HSE run on orthorhombic Ba2O4Ti (Ama2, no. 40) finished: calculated direct gap Eg^dir = 5.40 eV
HSE run on hexagonal BeNbO4Rb (P63, no. 173) finished: calculated direct gap Eg^dir = 6.17 eV
HSE run on orthorhombic Rb2Te2 (Pbam, no. 55) finished: calculated direct gap Eg^dir = 1.74 eV
GGA-PBE run on cubic CrF6KNi (F-43m, no. 216) finished: calculated direct gap Eg^dir = 1.52 eV
HSE run on LaCuCdAs2 (P3m1) finished: calculated direct gap Eg^dir = 1.30 eV, calculated density = 6.62 g cm⁻³, decomposition energy ΔEd (compound minus competing phases) = -9 meV atom⁻¹
r²SCAN run on orthorhombic K2O11P4 (Fdd2, no. 43) finished: calculated direct gap Eg^dir = 5.91 eV
HSE run on In2GeP2 (Imm2) finished: calculated direct gap Eg^dir = 1.10 eV
HSE run on LuIrSe3 (Pnma) finished: calculated direct gap Eg^dir = 1.63 eV
HSEsol run on K2NaSb (P63/mmc) finished: calculated direct gap Eg^dir = 0.97 eV, calculated density = 2.53 g cm⁻³, decomposition energy ΔEd (compound minus competing phases) = -15 meV atom⁻¹
HSE run on tetragonal Au2CsSb (I41/amd, no. 141) finished: calculated direct gap Eg^dir = 1.76 eV, calculated density = 6.49 g cm⁻³, decomposition energy ΔEd (compound minus competing phases) = -8 meV atom⁻¹
r²SCAN+rVV10 run on tetragonal Br4Cu2Mg (P-42m, no. 111) finished: calculated direct gap Eg^dir = 1.88 eV
r²SCAN run on tetragonal KLiMgTe2 (I-4m2, no. 119) finished: calculated direct gap Eg^dir = 3.01 eV
HSE run on monoclinic O5PRu (C2/c, no. 15) finished: calculated direct gap Eg^dir = 1.98 eV
r²SCANh run on rhombohedral BaO3Sb (R-3, no. 148) finished: calculated direct gap Eg^dir = 2.82 eV, calculated density = 6.73 g cm⁻³, decomposition energy ΔEd (compound minus competing phases) = 81 meV atom⁻¹ [experiment: BaO3Sb (breathing-distorted cubic perovskite, Fm-3m): smallest direct gap 2.54 eV (powder, 300 K, diffuse reflectance spectroscopy)]
HSE run on LiGeCl3 (R3c) finished: calculated direct gap Eg^dir = 4.42 eV
HSE run on monoclinic Na2O3Pb (C2/m, no. 12) finished: calculated direct gap Eg^dir = 2.67 eV
r²SCAN+U run on orthorhombic Mn3NaO6 (Cmcm, no. 63) finished: calculated direct gap Eg^dir = 1.52 eV
GGA-PBE run on tetragonal Cu2HfLi2S4 (P-42m, no. 111) finished: calculated direct gap Eg^dir = 2.38 eV
HSE run on cubic HfInLiPt (F-43m, no. 216) finished: calculated direct gap Eg^dir = 2.28 eV
HSE run on orthorhombic IO2PbSb (Cmcm, no. 63) finished: calculated direct gap Eg^dir = 2.81 eV [experiment: IO2PbSb (alloy, I4/mmm): band gap 2.48 eV (UV/Vis diffuse reflectance)]
PBE0 run on cubic perovskite CdCsF3 (Pm-3m, no. 221) finished: calculated direct gap Eg^dir = 7.34 eV, calculated density = 5.50 g cm⁻³, decomposition energy ΔEd (compound minus competing phases) = -16 meV atom⁻¹ [experiment: density 5.639 g/cm³ (perovskite (cubic), 298 K, X-ray)]
HSE run on tetragonal CdO4S (I41/a, no. 88) finished: calculated direct gap Eg^dir = 5.26 eV
HSE run on rhombohedral Al2GeMgO6 (R3, no. 146) finished: calculated direct gap Eg^dir = 6.44 eV
HSE run on rhombohedral NiO3Tc (R3c, no. 161) finished: calculated direct gap Eg^dir = 2.87 eV, calculated density = 6.56 g cm⁻³